Computed values

Q: What does DFT-PBEsol give for cubic N4ScZr3 [Pm-3m]?
A: The formation energy is -2.00 eV atom⁻¹.

Q: What does r2SCAN+rVV10 give for tetragonal Li2PRbS4 [I-42m]?
A: The formation energy is -1.12 eV atom⁻¹.

Q: What does DFT (r2SCAN) give for orthorhombic CdK2O2 [Pbcn]?
A: The formation energy is -1.30 eV atom⁻¹.

Q: What does r2SCAN+rVV10 give for orthorhombic BeBiHf [Cmcm]?
A: The formation energy is -0.29 eV atom⁻¹.

Task: estimate the DFT (r2SCAN) result for MgRu2O6 [P-31m].
Answer: formation energy -1.48 eV atom⁻¹

Task: estimate the DFT (r2SCAN) result for tetragonal CaMnO4Sr [I4mm].
Answer: formation energy -2.78 eV atom⁻¹

Q: What does DFT (r2SCAN) give for monoclinic Ga2GeS4 [C2/m]?
A: The formation energy is -0.48 eV atom⁻¹.

Task: estimate the PBE0 result for cubic Ca7F16Mg [Fm-3m].
Answer: formation energy -4.01 eV atom⁻¹

Q: What does r2SCAN+rVV10 give for hexagonal Cl2CsHgNO3 [P6_3/mmc]?
A: The formation energy is -1.03 eV atom⁻¹.

Experimentally, Gd2Ti2O7 (Fd-3m) has a formation enthalpy of -3823 kJ/mol (high-temperature oxide melt solution calorimetry).
Task: estimate the DFT (r2SCAN) result for gadolinium titanate pyrochlore.
Answer: formation energy -3.59 eV atom⁻¹

In experiments on ZrSiO4 (I41/amd), the formation enthalpy is -2033.4 kJ/mol (zircon).
Task: estimate the DFT (r2SCAN) result for tetragonal ZrSiO4 (zirconium silicate) [I4_1/amd].
Answer: formation energy -3.42 eV atom⁻¹

Q: What does B3LYP give for monoclinic Ag8GaLa7O16 [Cm]?
A: The formation energy is -2.28 eV atom⁻¹.